DFT results

Crystal & Space group & Case & Theory & Remark & Result & experiment \\
\hline
sodium zirconium nitride NaZr2N3 & Immm, orthorhombic & - & GGA-PBEsol & - & shear modulus 125 GPa; Young's modulus 306 GPa & - \\
mercury zinc palladium telluride HgZn17PdTe18 & Pmn21, orthorhombic & (0 1 0) facet & the study of adsorption in HSE06 (starting from r2SCAN's structures) & - & adsorption energy of O by HSE06 2.15 eV; adsorption energy of S by HSE06 0.62 eV; adsorption energy of O less that of S by HSE06 1.52 eV & - \\
Ag1 La2 O2 P1 & C2/m, monoclinic & - & r²SCAN & - & electronic permittivity by r2SCAN 6.85 & - \\
strontium zinc oxide Sr2ZnO3 & C2/c, monoclinic & - & HSE & - & energy of formation -2.34 eV/atom & - \\
yttrium scandium rhodium telluride YSc3Rh4Te4 & P-43m, cubic & - & r2SCAN+rVV10 & - & net moment 0.00 μB/atom & - \\
thallium hexafluorophosphate (TlPF6) & R-3, rhombohedral & - & r2SCAN+rVV10 & - & energy of formation -2.74 eV/atom & - \\
iron vanadium nitride FeV3N4 & P63/mmc, hexagonal & (11-23) facet & r²SCAN & - & surface energy 2.90 J/m2 & - \\
cubic NaWO3 & - & - & GGA-PBEsol & - & net moment 0.00 μB/atom & - \\
intermetallic CaCu3 & R-3m, rhombohedral & - & r²SCAN & - & shear modulus 33 GPa; Young's modulus 88 GPa & - \\
C1 Pa1 Si2 V2 & I4/mmm, tetragonal & - & r²SCAN & - & volume 16.0 Å³/atom & - \\
Bi8Al2CrSi9O36 & Pm & - & r²SCAN & - & energy of formation -2.36 eV/atom & - \\
Na5InO4 & Pmmn & (101) surface & the study of adsorption in HSE06+D4 (starting from r2SCAN's structures) & at this coverage & adsorption energy of H by HSE06+D4 -0.70 eV & - \\
thorium nickel boride Th3Ni13B2 & P6/mmm, hexagonal & - & r²SCAN & - & net moment 0.00 μB/atom & - \\
MnIr2Al4 & R-3m & - & r²SCAN & - & density 8.71 g/cm³; energy above competing phases -63 meV/atom; cohesive energy 5.40 eV/atom; states at Fermi level 0.26 per eV per atom & - \\
C15 LaIr2 & - & - & r²SCAN & - & volume 19.0 Å³/atom & volume 18.92 Å³/atom (diffraction) \\
CsCuTiSeS2 & Cmcm & - & r2SCAN+rVV10 & - & density 4.63 g/cm³; energy above competing phases 39 meV/atom; cohesive energy 4.36 eV/atom; states at Fermi level 0.12 per eV per atom & - \\
cesium tin oxide Cs2Sn2O3 & R-3m, rhombohedral & (0001) facet & r²SCAN & may be polar & surface energy 0.39 J/m2 & - \\
F7 Ge2 Nb1 O1 & Pc, monoclinic & - & r2SCAN+rVV10 & - & energy of formation -2.63 eV/atom & - \\
Ge2 Nd6 Ru1 S14 & P3, trigonal & - & r²SCAN & - & density 5.01 g/cm³; energy above competing phases 1 meV/atom & - \\
Ag1 As1 Li2 Sr2 Te2 & P63/mmc, hexagonal & neutral vacant tellurium site, Te-rich chemical potentials & r2SCAN+rVV10 & - & defect formation energy 4.48 eV & - \\
intermetallic Sc3IrIn5 & P-62m, hexagonal & - & r²SCAN & - & volume 22.0 Å³/atom & - \\
molybdenum(VI) oxide (MoO3) & P63/m, hexagonal & (12-30) facet & r2SCAN+U+rVV10 & - & surface energy 0.46 J/m2 & - \\
O6 Si1 V4 & Pnma, orthorhombic & - & r2SCAN+U & - & bulk modulus 181 GPa & - \\
hafnium zinc oxide Hf3ZnO & Cmcm, orthorhombic & (1 5 0) facet & r²SCAN & - & surface energy 1.83 J/m2 & - \\